Calculations on Sr2AgMg [Amm2] with r2SCAN+D3(BJ) yield a formation energy of -0.1 eV per atom. Calculations on Cu4SnSiS6 [Cm, No. 8] with HSE yield a volume of 19 Å³ per atom. Calculations on LuSeF [P6_3/mmc, No. 194] with r²SCAN (remark: without LO-TO splitting) yield a highest zone-center phonon frequency of 354 cm⁻¹. Calculations on Ba3In2O6 [I4/mmm] (+1.5% shear strain between [110] and [001]) with HSE (remark: without LO-TO splitting) yield a highest zone-center phonon frequency of 576 cm⁻¹. With r2SCAN+D3(BJ), we obtain for Be2SeTe [I-42d, No. 122] (ε_biax = +2.25% in the (100) plane) (remark: without LO-TO splitting) a highest zone-center phonon frequency of 565 cm⁻¹. With HSE, we obtain for CdHgSTe [R3m, No. 160] (ε_biax = -2.4% in the (10-10) plane) a calculated band gap of 0.0 eV. Calculations on beryllium manganese sulfide (BeMn3S4) [Cm, No. 8] with HSE yield a largest spin moment on one atom of 4.393 μB. Calculations on HgSc4Sb4S [R3m] with WC yield a calculated band gap of 0.6 eV. Experimentally, unstrained PbO (P4/nmm) has a smallest direct gap of 2.84 eV (300 K, optical absorption). With TM, we obtain for alpha-PbO (-0.8% [100] uniaxial strain) a calculated smallest direct gap of 2.299 eV. With PBEsol+DMFT, we obtain for the Zr-Ti-Cu compound Zr2TiCu [P4/mmm, No. 123] a largest lasting moment of a d shell in the paramagnet of 0.083 μB, a largest instantaneous moment of a d shell of 1.635 μB and a mass enhancement of the quasiparticles of 1.042. With SevenNet-0 (machine-learned potential), we obtain for indium aluminum phosphide (InAl2P3) [Imm2, No. 44] (+2.4% biaxial strain parallel to (001), zero out-of-plane strain) an energy relative to the unstrained cell of 13.44 meV/atom and a mean in-plane stress, positive in tension of 3.791 GPa. With HSE, we obtain for potassium actinium lanthanum selenide (K2AcLaSe4) [P2/m, No. 10] a calculated smallest direct gap of 3.192 eV. Calculations on hafnium zirconium tungsten nitride (Hf2ZrWN4) [Pmm2, No. 25] with r2SCAN+SOC yield a volume of 11 Å³ per atom. With optB88-vdW, we obtain for MgHgGe2As4 [I-4, No. 82] a highest zone-centre vibration of the computed cell of 296.6 cm⁻¹. With vdW-DF2, we obtain for Mg2SeTe [P4/mmm, No. 123] a volume of 25 Å³ per atom. Calculations on TiOsGa2 [F-43m] with BEEF-vdW yield a density of states within about 0.2 eV of the Fermi level of 0.203 states/eV per atom and a mean Fermi velocity of 2.695 10⁵ m/s. Calculations on SnSi2Ge3 [P3m1, No. 156] with GFN1-xTB (tight binding) yield an elastic constant C44 of 26.12 GPa, a Poisson's ratio (Hill average) of 0.308, a Vickers hardness (empirical estimate) of 4.660 GPa, a longitudinal speed of sound in a polycrystal of 5.006 km/s, a transverse speed of sound in a polycrystal of 2.638 km/s and an elastic Debye temperature of 302.3 K. Calculations on AlGaSSe2 [Cc, No. 9] with PBEsol+D3(BJ) yield a hole mass (harmonic mean over directions) of 0.483 m_e. Calculations on the Pt-Au compound PtAu3 [C2/m, No. 12] (ε_biax = +1.2% in the (001) plane) with GGA-PBEsol yield a density of states within about 0.2 eV of the Fermi level of 0.395 states/eV per atom, a mean Fermi velocity of 7.633 10⁵ m/s, an energy relative to the unstrained cell of 1.606 meV/atom and a mean in-plane stress, positive in tension of 1.422 GPa. With PET-MAD-S 1.6 (machine-learned potential), we obtain for CsBrCl2 [R-3m, No. 166] (remark: without LO-TO splitting) a highest zone-center phonon frequency of 262 cm⁻¹. Calculations on calcium rhodium nitride (Ca2RhN2) [I4/mmm, No. 139] with HSE (remark: doubtful: it includes the strain energy of another functional's geometry) yield a formation energy of -0.5 eV per atom. Calculations on the Mn-Co-Pt-Au compound MnCoPtAu [Pmmm, No. 47] with PBEsol+DMFT (remark: not the ground state) yield a largest lasting moment of a d shell in the paramagnet of 3.986 μB and a largest instantaneous moment of a d shell of 4.073 μB. With r²SCAN, we obtain for AlB2P2As [Imm2, No. 44] (remark: without LO-TO splitting) a highest zone-center phonon frequency of 713 cm⁻¹. Calculations on Cs4BeAs2 [R-3m] with PET-OMat-S+D3(BJ) (machine-learned potential) yield a bulk modulus of 13 GPa.